Calculated properties

Calculations on Sr2YTaO6 (P21/c) with LDA yield an electronic dielectric constant of 4.44.
With r2SCAN+D3, we obtain for Ba5Ta4O15 (P-3m1) an electronic dielectric constant of 4.41.
Calculations on zinc-blende CdTe (F-43m) with revPBE+D3 yield an electronic dielectric constant of 8.37. In experiments on it, the electronic permittivity is 7.1.
With revPBE, we obtain for Ag6Mo10O33 (P-1) (remark: it relaxed far from the starting structure) an electronic dielectric constant of 3.38.